zeta-Mn2N [Pbcn], +2.4% uniaxial strain along [001], other dimensions held | PBE | net magnetic moment μ 1.41 μ_B/atom
rhombohedral Sc$_{2}$In$_{2}$GaN$_{5}$ [R3m], +0.75% biaxial strain in the (0001) plane | BLYP | electron band mass 0.15 m_e
PbZnO2 [P4mm], on the lattice of SnZnO2 | LDA | theoretical direct band gap 1.578 eV
manganese(II) aluminate spinel | r2SCAN (remark: doubtful: it includes the strain energy of another functional's geometry) | heat of formation -2.99 eV/atom [experiment: formation enthalpy = -2104.6 kJ/mol (298 K)]
trigonal Y$_{2}$InN$_{3}$ [P$\bar{3}$m1], at 5 GPa | HSE06+D3(BJ)-ATM | theoretical E$_{gap}$ 2.31 eV
cubic triniobium aluminide (Nb$_{3}$Al) [Pm$\bar{3}$n], on the lattice of Nb3Pb | r2SCAN (remark: doubtful: the average over energy may be far from the value at the Fermi level itself, and can even change the other way) | near-Fermi-level density of states (DOS, window half-width ≈ 0.2 eV) 1.660 states/eV per atom
rutile manganous fluoride | HSE03 (remark: not the ground state) | highest spin magnetic moment among all atomic sites 4.652 Bohr magnetons [experiment: ordered moment = 5 μB (rutile, for Mn)]
NiCO3 [R-3c], no spin | r²SCAN+rVV10 (remark: doubtful: it includes the strain energy of another functional's geometry) | E − E(FM start) 1550 meV per Ni atom
monoclinic W$_{2}$Mo$_{2}$SeTe$_{7}$ [Pm], +2.25% shear strain between [010] and [001] | r²SCAN+rVV10 | near-Fermi-level density of states (DOS, window half-width ≈ 0.4 eV) 0.247 states/eV per atom | strain energy 0.835 meV/atom | shear stress σ$_{s}$ 0.458 GPa
InAlPAs [Pm], +3% uniaxial strain along [010] | r2SCAN | theoretical direct band gap 1.430 eV
orthorhombic ordered GaAs$_{0.25}$Sb$_{0.75}$ [Amm2], -0.5% uniaxial strain along [010] | SevenNet-0+D3(BJ) (machine-learned potential) | strain energy 0.103 meV/atom | axial stress under uniaxial loading (tensile positive) -0.233 GPa
orthorhombic ordered SnS$_{0.5}$Se$_{0.5}$ [Pmn2$_{1}$], +1.5% biaxial strain in the (010) plane | LDA | m$_{h}$* (harmonic average over directions) 0.286 m_e
rhombohedral TlGaSeTe [R3m] | r²SCAN+D3(BJ) (remark: doubtful: it includes the strain energy of another functional's geometry) | heat of formation -0.30 eV/atom
dibismuth tritelluride (Bi$_{2}$Te$_{3}$), two-dimensional crystal, +1% uniaxial strain along a shortest lattice vector | PET-OMat-S+D3(BJ) (machine-learned potential) | strain energy 0.473 meV/atom | uniaxial stress (tension positive) 0.442 N/m
orthorhombic silicon(IV) oxide (SiO$_{2}$) [C222$_{1}$], +2% biaxial strain in the (001) plane | r2SCAN (remark: doubtful) | cell length c 8.223 Å | out-of-plane strain normal to (001) 0.241 % [experiment: SiO2 (C2221): a = 5.034, b = 8.755, c = 8.212 Å (diffraction, on the paper's own axes)]
fluorite magnesium difluoride [Fm$\bar{3}$m] | PBE+D3 | static dielectric constant κ 10.1 [experiment: MgF2 (phase not stated): static permittivity = 5.5 (at radar frequencies)]
trigonal LaLuSc$_{2}$O$_{6}$ [P$\bar{3}$m1], +0.5% biaxial strain in the (0001) plane | LAK | electron band mass 0.95 m_e
monoclinic Te$_{8}$O [C2] | PBEsol | electron band mass 0.17 m_e
cubic TaMnRuAl [F$\bar{4}$3m], -1% biaxial strain in the (001) plane | r2SCAN | near-Fermi-level density of states (DOS, window half-width ≈ 0.2 eV) 0.717 states/eV per atom | Fermi velocity averaged over the Fermi surface 2.286 10⁵ m/s | spin polarization ratio near the Fermi energy -95.77 % | highest spin magnetic moment among all atomic sites 1.112 Bohr magnetons
InSbTe3, sheet | PBEsol | in-plane ⟨Y$_{2D}$⟩ 50.31 N/m
cubic double perovskite strontium magnesium tungstate | HSEsol | theoretical direct band gap 4.248 eV [experiment: Sr2MgWO6 (I4/m): band gap = 3.6 eV (powder, diffuse reflectance)]
SnTe, sheet | LDA | valence band maximum below the vacuum level 4.24 eV
Ag6GeMoS8 [Pm] | PET-OMat-S (machine-learned potential) | modulus of rigidity (Hill average) 12.60 GPa | Young's modulus (Voigt–Reuss–Hill average) 34.72 GPa | isotropic Poisson ratio (VRH) 0.378 | longitudinal wave velocity of the polycrystalline aggregate 3.663 km s⁻¹ | S-wave velocity of the polycrystalline material 1.623 km s⁻¹ | Debye temperature derived from elastic moduli 191.0 K
L1₁-ordered PtCu, at 6 GPa | PBEsol | volumetric strain -2.432 %
tetragonal CoFe$_{3}$ [P4/mmm], +1.5% biaxial strain in the (001) plane, other dimensions held | MACE-MPA-0 (machine-learned potential) | strain energy 7.929 meV/atom | average in-plane stress (σ$_{xx}$ + σ$_{yy}$)/2 (tensile > 0) 6.971 GPa
BaCu2S2 [I4/mmm] | PBEsol | theoretical E$_{gap}$ 0.38 eV [experiment: BaCu2S2 (phase not stated): band gap = 2.3 eV]
1T-SnSe2 [P-3m1], +0.75% uniaxial strain along [11-20] | HSE06 | theoretical E$_{gap}$ 0.79 eV [experiment: unstrained SnSe2 (P-3m1): band gap = 1.31 eV (indirect absorption edge at 5-300 K)]
VCo2NiSi2 [P21/m], +1% uniaxial strain along [001] | PBEsol | longest Co bond length in the first coordination shell 2.762 Å | mean transverse strain ε$_{trans}$ -0.375 %
rhombohedral InGa$_{2}$AlO$_{6}$ [R3] | PBE+D3(BJ) | atomic volume 10.3 Å3/atom
TiPb2TaO6 [Fm-3m] | SevenNet-0 (machine-learned potential) | wavenumber of the lowest-lying optical phonon at the Brillouin zone centre (negative if imaginary) -58.85 1/cm
K2PbCuCl6 [Fm-3m], at 1.5 GPa | r2SCAN | length of lattice vector a 10.18 Å | density 3.532 g/cm3 | mean nearest-neighbour (NN) spacing 2.664 Å | smallest first-neighbour distance of copper 2.389 Å | longest Cu bond length in the first coordination shell 2.389 Å | volumetric strain -4.005 %
Pd3Nb2Se8 [Pbam], +1% biaxial strain in the (001) plane | PBEsol | electron band mass 0.45 m_e